DFT results

DFT-PBEsol predicts that Co5Pd (space group P-3m1, no. 164) (at 15 gigapascals) (remark: without LO-TO splitting) has a highest optical phonon frequency at Γ of 319 cm⁻¹.
HSE06+D3(BJ) gives TaPdTe3S (space group P3m1, no. 156) (remark: without LO-TO splitting) a highest optical phonon frequency at Γ of 309 cm⁻¹.
DFT-HSE06 gives niobium monoselenide (space group P-6m2, no. 187) (remark: without LO-TO splitting) a highest optical phonon frequency at Γ of 280 cm⁻¹.
DFT-PBEsol predicts that BaAl2Se2Te2 (space group Cccm, no. 66) (+2% axial strain in the [100] direction) (remark: without LO-TO splitting) has a highest optical phonon frequency at Γ of 386 cm⁻¹.
DFT-HSE06 gives SrMgCu2 (space group R-3m, no. 166) (remark: without LO-TO splitting) a highest optical phonon frequency at Γ of 279 cm⁻¹.
PET-OMat-S (machine-learned potential) gives dizinc stannate (space group I-42m, no. 121) (remark: without LO-TO splitting) a highest optical phonon frequency at Γ of 631 cm⁻¹. As measured, Zn2SnO4 (inverse spinel, Fd-3m) has a highest zone-centre phonon of 667 cm⁻¹ (ceramic, 300 K, Raman spectroscopy).
DFT-r2SCAN gives YPd4Ag (space group F-43m, no. 216) (remark: without LO-TO splitting) a highest optical phonon frequency at Γ of 296 cm⁻¹.
DFT-PBEsol gives SnGeSi2O8 (space group Cmmm, no. 65) (remark: without LO-TO splitting) a highest optical phonon frequency at Γ of 860 cm⁻¹.
DFT-PBEsol predicts that RuCoAl (space group Cmcm, no. 63) (under biaxial strain of +1.6% in the (001) plane, other dimensions fixed) (remark: without LO-TO splitting) has a highest optical phonon frequency at Γ of 404 cm⁻¹.
DFT-PBEsol gives InGa2BAs4 (space group R3m, no. 160) (remark: without LO-TO splitting) a highest optical phonon frequency at Γ of 613 cm⁻¹.
spline MEAM (force field) gives open-framework elemental silicon (Si24) (+0.8% axial strain in the [010] direction) (remark: without LO-TO splitting) a highest optical phonon frequency at Γ of 564 cm⁻¹. In the lab, unstrained Si (diamond, Fd-3m) shows a highest zone-centre phonon of 15.56 THz (Raman spectroscopy).
DFT-r2SCAN gives zinc-blende cadmium(II) selenide (space group F-43m, no. 216) (+1% (110) biaxial strain) (remark: without LO-TO splitting) a highest optical phonon frequency at Γ of 162 cm⁻¹. When unstrained CdSe (zincblende, F-43m) is measured, the zone-centre TO phonon is 169 cm⁻¹ (300 K).
WC predicts that GaAl3N2P2 (space group P3m1, no. 156) (remark: without LO-TO splitting) has a highest optical phonon frequency at Γ of 690 cm⁻¹.
DFT-r2SCAN gives Ruddlesden-Popper Sr2TiO4 (space group I4/mmm) (+1.2% shear strain between [110] and [001]) (remark: without LO-TO splitting) a highest optical phonon frequency at Γ of 564 cm⁻¹. Measurements on unstrained Sr2TiO4 (I4/mmm) find a highest zone-centre phonon of 578 cm⁻¹ (powder, Raman).
optPBE-vdW gives InSn (space group P4/mmm, no. 123) (+2% axial strain in the [100] direction) (remark: doubtful: the k-mesh, or the interpolation on it, may be too coarse; without LO-TO splitting) a highest optical phonon frequency at Γ of 81 cm⁻¹.
DFT (LDA) gives ordered In0.4Al0.6P (space group I-4m2, no. 119) (remark: without LO-TO splitting) a highest optical phonon frequency at Γ of 450 cm⁻¹.
DFT-PBEsol predicts that Ba3Sc4O9 (space group R-3, no. 148) (+4.5% (11-20) biaxial strain) (remark: without LO-TO splitting) has a highest optical phonon frequency at Γ of 657 cm⁻¹.
DFT-HSE06 gives antiperovskite La3InO (space group Pm-3m) (at 0.5 GPa) (remark: without LO-TO splitting) a highest optical phonon frequency at Γ of 344 cm⁻¹.
r²SCAN+rVV10 gives ZrHfSe2Te2 (space group P2/m, no. 10) (remark: without LO-TO splitting) a highest optical phonon frequency at Γ of 229 cm⁻¹.
DFT-PBEsol predicts that LaHfBiO6 (space group P312, no. 149) (remark: without LO-TO splitting) has a highest optical phonon frequency at Γ of 624 cm⁻¹.
rVV10 predicts that B1 zinc telluride (remark: without LO-TO splitting) has a highest optical phonon frequency at Γ of 47 cm⁻¹. In the lab, ZnTe (zinc blende, F-43m) shows a highest zone-centre phonon of 177 cm⁻¹ (single crystal, 300 K, off-resonance Raman).
DFT-PBEsol gives LiZn2GaO4 (space group I-42m, no. 121) (remark: without LO-TO splitting) a highest optical phonon frequency at Γ of 631 cm⁻¹.
HISS gives Rb2In2PbSn (space group P4mm) (remark: without LO-TO splitting) a highest optical phonon frequency at Γ of 144 cm⁻¹.
DFT-PBEsol gives BaAgZn2Ga (space group Imm2, no. 44) (at 1 gigapascals) (remark: without LO-TO splitting) a highest optical phonon frequency at Γ of 182 cm⁻¹.